* NiAs-type NiTe [P63/mmc], +0.5% biaxial strain in the (0001) plane: GGA-PBEsol density of states within about 0.2 eV of the Fermi energy 0.604 states/eV per atom, Fermi velocity averaged over the Fermi surface 4.899 10⁵ m/s, ΔE vs. the undeformed cell 0.589 meV/atom, average in-plane stress (σ$_{xx}$ + σ$_{yy}$)/2 (tensile > 0) 1.012 GPa
* Rb2PdCl4 [P4/mmm], +2.4% biaxial strain in the (001) plane: PBE0 computed VBM–CBM gap 3.91 eV
* trigonal Ge7 Si9 [P3m1, no. 156]: r²SCAN atomic volume 21.2 Å³/atom
* cubic Pd1 Sn1 Zr1 [F-43m, no. 216], under biaxial strain of +1.5% in the (111) plane: r²SCAN ΔE vs. the undeformed cell 7.026 meV/atom, average in-plane stress (σ$_{xx}$ + σ$_{yy}$)/2 (tensile > 0) 3.450 GPa
* monoclinic Al1 As3 Ga1 In2 P1 [Cm, no. 8], +2.4% equibiaxial strain in (001), other strain components zero: PBE0@PBE computed VBM–CBM gap 1.55 eV
* monoclinic Na2 O3 Zn2 [P2$_{1}$/c, no. 14], under biaxial strain of -3.6% in the (100) plane: r²SCAN atomic volume 12.2 Å³/atom [experiment: unstrained Na2 O3 Zn2 (P21/c): volume 12.91 Å³/atom (diffraction)]
* tetragonal C2 Co3 In2 Ni3 [P-4m2, no. 115]: DFT-LDA density of states within about 0.2 eV of the Fermi energy 0.788 states/eV per atom, spin polarisation of the electronic states near the Fermi level -2.28 %, largest local magnetic moment (spin contribution) 0.235 μB
* trigonal Mo1 S3 Te1 W1 [P3m1, no. 156], +3% equibiaxial strain in (0001), other strain components zero: r²SCAN computed VBM–CBM gap 0.00 eV